AlPO4 (space group P2_1), (001) biaxial strain, ε = +1.2% | PET-OMat-S (machine-learned potential) | cell volume per atom: 16.5 Å³ per atom [measured: unstrained AlPO4 (P3121): volume 12.86 Å³/atom (diffraction)]
Mg2Pt6C (space group Fm-3m) | PET-MAD-S 1.6 (machine-learned potential) | cell volume per atom: 14.7 Å³ per atom
MgTe (space group R-3m), (0001) biaxial strain, ε = +1% | rev-vdW-DF2 | cell volume per atom: 33.7 Å³ per atom [measured: unstrained MgTe (P63mc): volume 32.42 Å³/atom (diffraction)]
ordered HfTe0.75Se0.25 (space group I4mm) | r²SCAN+D3(BJ) | cell volume per atom: 23.7 Å³ per atom